monoclinic Mg2PdAu8(110) surface (C2/m), 7.8 Å thick film | r2SCAN | surface energy 1.23 J m⁻²
orthorhombic NbMoPd4(110) surface (Pmmm), 6.8 Å thick film | r2SCAN | electronic density of states near the Fermi level (within about 0.2 eV) 0.773 states/eV per atom
hexagonal Ca3NiIn3Ge2 (P-62m) | HSE06 | calculated energy gap 0.00 eV
tetragonal CsNa2CuS2 (I4/mmm) | SevenNet-0 (machine-learned potential) | ΔHf -0.92 eV/atom
cubic Y6Al2C(111) surface (Fm-3m), 16.6 Å thick film | PBEsol | work function 3.59 eV
monoclinic MgCd2Te3 (Cc) | r2SCAN | harmonic mean of the directional hole effective masses 0.302 mₑ
cubic Co3Ni (Pm-3m) | HSE06 (remark: doubtful: the cells may be in different spin or electronic states, so their differences needn't come from the stated change) | net magnetic moment μ 1.53 μB per atom
monoclinic InAl7P4As4 (Pm), neutral phosphorus-site vacancy (site 4 of 4), 32 atoms per supercell | MGGAC (remark: doubtful) | net spin magnetic moment per cell 0.333 μB | maximum spin magnetic moment on a single atom 0.039 μB
hexagonal La2Zn6Ge3 (P-62m) | r2SCAN | average volume per atom 19.2 Å³ per atom [experiment: volume 19.41 Å³/atom (diffraction)]
trigonal TiMn2S6 (P-3m1), substitutional chlorine on the sulfur site (site 2 of 3), site fraction 1/24 | rVV10 | lattice parameter a 3.399 Å | unit-cell edge length c 16.82 Å | ⟨dNN⟩ (dopant site, 3-fold coordination) 2.468 Å | change in average atomic volume 0.766 %
monoclinic CaP2N4 (Cc), neutral calcium-site vacancy, 28 atoms per supercell, pure elements as reference | r²SCAN+D3(BJ) (remark: doubtful: it includes the strain energy of another functional's geometry) | formation energy E_f 8.19 eV
rhombohedral CaRuO3 (R-3c) | r2SCAN (remark: doubtful) | bulk modulus K 196 GPa
triclinic Sb2SnTe5 (P1) | r²SCAN+D3(BJ) | average volume per atom 38.8 Å³ per atom
rhombohedral Au3O2 (R-3m) | mTASK | electronic density of states near the Fermi level (within about 0.4 eV) 0.384 states/eV per atom
orthorhombic TiGeO4 (P2_12_12) | HSE06 | lattice parameter a 4.436 Å | unit-cell parameter b 4.807 Å | unit-cell edge length c 5.409 Å
fluorite CaF2(311) surface, 8.2 Å thick film | r²SCAN+D4 | CBM depth below vacuum 1.04 eV
tetragonal WMnPd14 (P4/mmm), neutral antisite manganese on the palladium sublattice (site 1 of 5), 32 atoms per supercell | HSE06 | electronic density of states near the Fermi level (within about 0.4 eV) 0.584 states/eV per atom | spin polarization near the Fermi level -12.23 % | net spin magnetic moment per cell 14.35 μB | maximum spin magnetic moment on a single atom 4.519 μB
wolframite-type FeVO4 (P2/c) | r2SCAN (remark: not the ground state) | lattice parameter a 4.491 Å | unit-cell parameter b 5.515 Å | unit-cell edge length c 4.781 Å [experiment: a = 4.511, b = 5.527, c = 4.851 Å (on the paper's own axes)]
TiPtSi2 (Pmn21), (100) surface, 6.0 Å film | r2SCAN (remark: doubtful: the reference from which the result counts may be unsound) | surface energy 1.18 J m⁻²
orthorhombic Cs2Li2ZrSe4 (C222), substitutional sulfur on the selenium site, site fraction 1/16 | PBEsol | substitution energy -0.27 eV
V3Cr2Ru (P4/mmm), (101) surface, 8.3 Å film | r2SCAN | work function 3.84 eV
trigonal CdZn3S3Se (P3m1), substitutional mercury on the cadmium site (next to 4 S), site fraction 1/8 | r²SCAN+D3(BJ)-ATM | substitution energy 1.19 eV
tetragonal ZrCoCu2(100) surface (I4/mmm), 5.4 Å thick film | LDA | net magnetic moment μ 0.14 μB per atom
tetragonal ZrCoPt2(100) surface (I4/mmm), 3.9 Å thick film | PBEsol | surface energy 2.41 J m⁻²
tetragonal Ti2RhSi2(100) surface (P4/mbm), 12.2 Å thick film | vdW-DF3-opt1 | electronic density of states near the Fermi level (within about 0.2 eV) 0.599 states/eV per atom
monoclinic ordered Zr0.5Ti0.5O2 (Cm) | HSE06 | ΔHf -3.40 eV/atom [experiment: ZrTiO4 (orthorhombic alpha-PbO2 type, disordered, Pbcn): formation enthalpy -2015 kJ/mol (powder, 298 K, oxide-melt solution calorimetry with tabulated oxide enthalpies)]
tetragonal ScCu4ZnAl2 (P4/mmm), neutral copper-site vacancy, 32 atoms per supercell, pure elements as reference | PET-OMAD-S (machine-learned potential) | formation energy E_f 0.53 eV
SrScPO (Pmc21), N substituting for O, 1 in 8 | optB88-vdW (remark: doubtful: it includes the strain energy of another functional's geometry) | substitution energy 4.42 eV
YbB12 (Fm-3m), (001) surface, 3.7 Å film | TASK (remark: 4f levels left out) | calculated energy gap 0.00 eV [experiment: bulk YbB12 (cubic UB12-type, Fm-3m): band gap 0.01 eV (high-resolution photoemission spectroscopy)]
orthorhombic Pd5Pt3Si (Imm2) | SOGGA | ΔHf -0.24 eV/atom
trigonal Ti6In2O (P-3m1) | HSE06 | electronic density of states near the Fermi level (within about 0.2 eV) 0.597 states/eV per atom
orthorhombic Sc3Ir2Co(010) surface (Cmmm), 20.1 Å thick film | PBEsol | net magnetic moment μ 0.04 μB per atom